compound	space group	system	method	remark	result	expt.
trigonal NiAsO3	#162	-	r²SCAN+U	-	density 4.80 g/cm³; E_hull (compound itself excluded from the hull) 89 meV/atom	-
MnAl3	I4/mmm	(112) surface	r²SCAN	-	r2SCAN energy change on adsorption of N2 without dissociation -0.17 eV	-
orthorhombic MnFe5Co6	#71	-	r²SCAN	-	average formation energy E_f for a vacancy set 2.14 eV	-
orthorhombic Ni9GaB8	#63	point defect S_i	r²SCAN	-	binding energy of a single interstitial S atom -3.84 eV; relaxation volume of one S interstitial 17.4 Å3; net cell magnetic moment change ΔM for one added S atom 0.00 μB	-
orthorhombic Th2Zn2In	#65	(010)-oriented surface	r²SCAN	-	WF 4.07 eV	-
Ir2OsTe8	P-1	-	r²SCAN+rVV10	33% if the elements aren't told apart	proportion of the equilibrium particle surface occupied by the dominant facet type 12 %	-
orthorhombic InTe3	#63	(010)-oriented surface	r²SCAN+rVV10	-	WF 4.88 eV	-
monoclinic Sr2Pt2Sn	#15	point defect V_Sr⁰, strontium chemical potential at its upper limit	r²SCAN	-	E_form 2.38 eV	-
Nd3FeO6	Cmc21	(110) surface	r²SCAN	4f levels left out	semilocal electron affinity χ = E_vac − E_C 2.06 eV; IE (semilocal DFT) 4.62 eV	-
monoclinic Sr11SnV24O72	#6	-	r²SCAN	-	net magnetization 0.00 μB per atom	-
tetragonal GdAuTe2	#113	-	r²SCAN+rVV10	the magnetic order is undecided	maximum on-site magnetic moment 7.02 μB; saturation magnetic polarisation J_s 0.00 T; FM stabilisation energy against the most favourable competing order -1 meV per magnetic atom	-
orthorhombic Sc3As2	#62	-	r²SCAN	-	specific surface energy of the easiest face in its most favourable termination 1.10 J/m2; work function Φ for the most stable facet and termination 3.07 eV	-
IrOsSb4C6O6F26	P1	-	r²SCAN+rVV10	-	volume per atom 15.0 A^3/atom	-
Cu2CdSnTeSe3	Cm	neutral Se vacancy	r²SCAN+rVV10	-	total magnetic moment change ΔM upon vacancy formation 0.00 μB	-
monoclinic BaTi2O5	#5	-	HSE06	-	computed band gap 3.68 eV	band gap 3.4 eV (single crystal, optical absorption edge)
cubic Sr6GeO8	#225	-	r²SCAN	-	formation energy -2.73 eV atom⁻¹	-